Calculated properties

D019 Fe3Ge [P63/mmc]
functional: DFT (r2SCAN)
V/N: 12.3 Å³/atom
experimental value: volume 12.21 Å³/atom (diffraction)

strontium chlorite (Sr(ClO₂)₂) [Ccce, orthorhombic]
functional: r²SCAN+rVV10
mass density: 3.43 g/cm^3
energy above the convex hull of competing phases: 279 meV atom⁻¹
cohesive energy Ec: 3.30 eV per atom
experimental value: Sr(ClO2)2 (phase not stated): density 3.23 g/cm³ (298 K)

NiAs-type manganese selenide
functional: hybrid DFT (HSE06)
theoretical band-gap energy: 2.05 eV
experimental value: MnSe (NaCl type, Fm-3m): band gap 2.5 eV

Lu₂O₂Te [I4/mmm, tetragonal]
functional: DFT (r2SCAN)
G-modulus: 45 GPa
elastic modulus (E): 115 GPa